DFT results

Task: estimate the r2SCAN result for IrIn4 in Im-3m (on the lattice of CoIn4).
Answer: mean distance to the nearest neighbour 2.653 Å and mean distance from the Ir site to its 8 nearest neighbours 2.653 Å

Q: What does HSE06 give for Hg2RaP2 in P-3m1 (remark: doubtful: it includes the strain energy of another functional's geometry)?
A: The formation energy is -0.38 eV/atom.

Q: What does PBEsol give for Al2Te3 in C2/c?
A: The density of states within about 0.2 eV of the Fermi level is 0.348 states/eV per atom.

Task: estimate the BEEF-vdW result for Au in Cmcm.
Answer: bulk modulus 114 GPa
In the lab, Au (fcc, Fm-3m) shows a bulk modulus of 167 GPa (298 K).

Q: What does LDA give for purple plague (AuAl2) in Fm-3m (+1% biaxial strain in the (111) plane)?
A: The volume is 17.9 Å³/atom.
Experiment gives unstrained AuAl2 (Fm-3m) a volume of 18.00 Å³/atom (diffraction).

Task: estimate the PBEsol result for AlB2-type CrB2 (+1.5% biaxial strain in the (0001) plane) (remark: doubtful).
Answer: spin polarisation near the Fermi level 42.51 % and mean in-plane stress, positive in tension 5.963 GPa

Q: What does EAM (force field) give for Ni2Ti in Fd-3m (remark: without LO-TO splitting)?
A: The highest zone-center phonon is 404 cm-1.

Task: estimate the HSE06 result for CdBeO2 in I-42d.
Answer: formation energy -1.88 eV/atom